With r2SCAN+rVV10, we obtain for strontium nitride iodide (R-3m) an atomic volume of 26.6 Å³/atom. Experiment gives Sr2NI (R-3m) a volume of 26.83 Å³/atom (diffraction). Calculations on B2 Cr1 Fe2 (P4/mbm) with PBE yield an atomic volume of 8.8 Å³/atom. With r2SCAN, we obtain for copper ditelluride (Pa-3) an atomic volume of 24.4 Å³/atom. With r2SCAN, we obtain for Cu2 O7 Pr4 (C2/m) an atomic volume of 15.2 Å³/atom. Calculations on Mn1 P1 Ru1 (P-62m) with PBE yield an atomic volume of 13.2 Å³/atom. With r2SCAN, we obtain for Fe4Ni5As5 (I-4) an atomic volume of 15.0 Å³/atom. With PBE, we obtain for WIr3 (P63/mmc) an atomic volume of 14.8 Å³/atom. Calculations on Be1 Lu1 Os1 Si2 (I-4m2) with PBE yield an atomic volume of 15.3 Å³/atom. With r2SCAN+rVV10, we obtain for Ca1 H6 Li2 Sr1 (P4/mmm) an atomic volume of 10.1 Å³/atom. Calculations on B2 Be1 O7 Y2 (P-421m) with r2SCAN yield an atomic volume of 9.7 Å³/atom. With r2SCAN+U, we obtain for F8 Fe1 Sn1 (C2/m) an atomic volume of 12.6 Å³/atom. Calculations on CdI2-type VBr2 (P-3m1) with r2SCAN yield an atomic volume of 26.7 Å³/atom.